Simulation summary

When Al₄As₂NSb [I-42m] (0.5 GPa) is calculated with r²SCAN0, the calculated band gap is 2.23 eV. Experiment gives HgTe (zinc blende, F-43m) a highest zone-centre phonon of 116 cm⁻¹ (film, 1.5 K, resonant Raman scattering). We ran r2SCAN on zinc-blende HgTe (4 GPa) (remark: without LO-TO splitting) and found that its top optical phonon is 122 cm-1. We ran PET-OMat-S+D3(BJ) (machine-learned potential) on Ba₄Bi₂O [I4mm] and found that its mean lattice thermal conductivity at 300 K is 1.099 W/(m K), its lattice thermal conductivity across the c axis at 300 K is 1.319 W/(m K), its lattice thermal conductivity along the c axis at 300 K is 0.659 W/(m K) and its mean lattice thermal conductivity at 300 K with a single isotope of each element is 1.100 W/(m K). We ran BEEF-vdW on AuCa₄Cu₃Ga₂ [Cm] ((001) in-plane biaxial strain of -1%) and found that its density of states within about 0.2 eV of the Fermi level is 0.479 states/eV per atom, its energy relative to the unstrained cell is 1.331 meV/atom and its mean in-plane stress, positive in tension is -0.938 GPa. We ran HSE06 on Co2TaAl3 [Cmmm] and found that its energy of formation is -0.05 eV/atom. When SrCaZr2O6 [Imm2] (on the lattice of SrCaTi2O6) is calculated with HSE06 (remark: without LO-TO splitting), the top optical phonon is 956 cm-1. We ran LDA on Br₂CsK [R-3m] (3 GPa) and found that its lowest optical phonon at the zone centre (negative if imaginary) is 83.15 cm⁻¹. We ran r2SCAN on AgCuNiTa [I-4m2] and found that its volume is 14.1 Å³/atom. When TaW4Mo [Cmm2] is calculated with vdW-DF2, the density of states within about 0.2 eV of the Fermi level is 0.458 states/eV per atom. We ran r²SCAN+rVV10 on NiRu₂W [P4/mmm] (ε_[001] = +2%, uniaxial) and found that its density of states within about 0.2 eV of the Fermi level is 0.534 states/eV per atom, its mean Fermi velocity is 4.941 10⁵ m/s, its energy relative to the unstrained cell is 4.036 meV/atom and its uniaxial stress, positive in tension is 5.047 GPa. When Ag₃Ni₂Rh [P4/mmm] is calculated with r2SCAN, the density is 10.47 g/cm³, the mean distance to the nearest neighbour is 2.688 Å, the lattice constant a is 2.709 Å, the lattice constant c is 11.76 Å and the mean distance from the Ag site to its 14 nearest neighbours is 2.881 Å. When H₂In₂O₂SSe [Pm] is calculated with r²SCAN+D4, the calculated band gap is 1.46 eV. We ran HSE06 on B₂Co [P6₃/mmc] and found that its volume is 7.5 Å³/atom. When Ti4Co2Al5Ga [I4/mmm] is calculated with r2SCAN, the volume is 14.4 Å³/atom. We ran rev-vdW-DF2 on SrSnTeO6 [P312] (remark: doubtful: it includes the strain energy of another functional's geometry) and found that its energy of formation is -1.94 eV/atom. When MgZrAuZn [F-43m] is calculated with LDA, the lowest optical phonon at the zone centre (negative if imaginary) is 115.8 cm⁻¹. We ran r2SCAN on AgF₆KZr [P312] (remark: without LO-TO splitting) and found that its top optical phonon is 565 cm-1. We ran PBEsol on CuLa₃Se₇Sn [P6₃] (uniaxial [11-20] strain of -4.5%, laterally clamped) and found that its energy relative to the unstrained cell is 16.38 meV/atom and its uniaxial stress, positive in tension is -4.733 GPa. When AgInMgSi [Cm] is calculated with r2SCAN, the density of states within about 0.2 eV of the Fermi level is 0.270 states/eV per atom, the mean Fermi velocity is 6.216 10⁵ m/s, the Drude plasma energy (mean over directions) is 4.420 eV and the resistivity times mean free path, ρλ (mean over directions) is 20.52 10⁻¹⁶ Ω m². We ran PBEsol on MoSi₆TaW [Fmm2] and found that its energy of formation is -0.51 eV/atom. We ran PBEsol on B₂Nb [R-3m] (remark: without LO-TO splitting) and found that its top optical phonon is 668 cm-1. When MoP₄TaV₂ [Pmm2] is calculated with PBEsol (remark: without LO-TO splitting), the top optical phonon is 423 cm-1. When Cl₆Cs₂Zr [P-3m1] (ε_[1-100] = +1%, uniaxial) is calculated with PBEsol, the lowest optical phonon at the zone centre (negative if imaginary) is 40.63 cm⁻¹. When ZnAl4Sb4S [R3m] is calculated with PBEsol, the mean electron mass is 0.13 m_e.